Computed values

Rb4Au4Se2TeS (Imm2, No. 44)
functional: hybrid DFT (HSE06)
remark: without LO-TO splitting
highest-frequency Γ mode without LO–TO splitting: 325 1/cm

CaAl2ZrO6 (R3, No. 146)
functional: DFT (PBEsol)
computed direct gap E_g,dir: 4.515 eV

ordered In1.5Al0.5S3 (Cm, No. 8)
functional: r2SCAN+D3(BJ)
length of lattice vector a: 6.578 Å
unit-cell parameter b: 3.760 Å
lattice constant c: 18.25 Å
volumetric mass density: 4.176 g/cc
average distance from each atom to its closest neighbor: 2.429 Å
conventional unit cell angle β: 96.67 °

PbWF6 (R-3, No. 148)
functional: DFT (r2SCAN)
formation energy from the elements: -2.43 eV/atom

Pt2CoAl3 (P4/mmm, No. 123), +1.5% strain applied along the [110] axis
functional: hybrid DFT (HSE06)
computed band gap: 0.00 eV

1T-palladium diselenide
functional: DFT-LDA
volume: 18.7 A^3/atom
measured: PdSe2 (Pbca): volume = 21.20 Å³/atom (diffraction)

Pb6S5Te (C2/m, No. 12)
functional: DFT (r2SCAN)
lowest zone-center optical phonon frequency (negative if imaginary): -37.33 1/cm

ordered Mo0.5W0.5Te2 (Pmm2, No. 25)
functional: rev-vdW-DF2
volume: 29.1 A^3/atom

2H-CuGaO2 (P63/mmc)
functional: r2SCAN+D3(BJ)-ATM
volume: 10.8 A^3/atom
measured: CuGaO2 (R-3m): volume = 11.32 Å³/atom (diffraction)

PdCoO2 delafossite, biaxially strained by +2.4% in the (0001) plane
functional: vdW-DF2
volume: 11.8 A^3/atom

Sr4Zn (I4/mmm)
functional: DFT (PBEsol)
bulk modulus K: 17 GPa

TiPtNiZn (I-4m2, No. 119), -2.25% uniaxial deformation along [100], cell otherwise fixed
functional: hybrid DFT (HSE06)
computed band gap: 0.00 eV

NaLiS (F-43m, No. 216)
functional: PET-MAD-S 1.6+D3(BJ) (machine-learned potential)
volume: 19.0 A^3/atom

scandium oxychloride (ScOCl) (Pmmn, No. 59)
functional: HSE06+D3(BJ)
computed direct gap E_g,dir: 6.013 eV

VWTiRu (F-43m)
functional: DFT-LDA
remark: without LO-TO splitting
highest-frequency Γ mode without LO–TO splitting: 305 1/cm

Ga4N3P (Cm, No. 8)
functional: DFT (r2SCAN)
volumetric mass density: 5.439 g/cc
average distance from each atom to its closest neighbor: 2.013 Å
length of lattice vector a: 12.43 Å
unit-cell parameter b: 3.356 Å
lattice constant c: 5.810 Å
conventional unit cell angle β: 117.6 °

La2Zn3NiAl2 (P3m1, No. 156)
functional: DFT (PBEsol)
lowest zone-center optical phonon frequency (negative if imaginary): 75.12 1/cm
ab-plane electron-phonon resistivity at 300 K: 44.21 μΩ cm
phonon-limited resistivity along the c axis at 300 K: 144.6 μΩ cm
electron-phonon coupling constant λ: 0.570
electron mean free path λ (300 K): 3.426 nm

ordered Cs0.5Rb0.5H (R3m, No. 160)
functional: RPA@r2SCAN
formation energy from the elements: -0.25 eV/atom

Ag2ZnPbSe4 (I-4)
functional: DFT (PBEsol)
computed band gap: 0.00 eV

Al4N3P (Pm, No. 6)
functional: hybrid DFT (HSE06)
formation energy from the elements: -1.06 eV/atom

NbPt4 (I4/m, No. 87)
functional: MS0
density of states N(E) averaged over approximately E_F ± 0.4 eV: 0.979 states/eV per atom

nickel selenide (NiSe) (P42/mmc, No. 131)
functional: DFT (r2SCAN)
density of states N(E) averaged over approximately E_F ± 0.4 eV: 0.692 states/eV per atom
highest Γ-point phonon frequency of the simulation cell: 313.3 1/cm

Ge5SSe2Te2 (R3m)
functional: DFT (r2SCAN)
remark: doubtful: it relaxed to a cell whose proportions differ from the given one's by over 8%
static ε_r: 54.5

Sr3Sn2O7 (Cmmm, No. 65), lattice fixed to that of Ba3Sn2O7
functional: DFT (PBEsol)
computed band gap: 1.80 eV